With revPBE, we obtain for hcp Cu a volume per atom of 12.3 Å^3/atom. In experiments on Cu (Fm-3m), the volume is 11.81 Å³/atom (diffraction). With SevenNet-0 (machine-learned potential), we obtain for A15 Nb3Al (space group #223) a volume per atom of 17.7 Å^3/atom. With PBE+D3(BJ), we obtain for monoclinic SeS5 (space group #5) a volume per atom of 23.8 Å^3/atom. With PBEsol, we obtain for scheelite-type AgReO4 a volume per atom of 13.5 Å^3/atom. When it is measured, the volume is 14.18 Å³/atom (297 K, diffraction).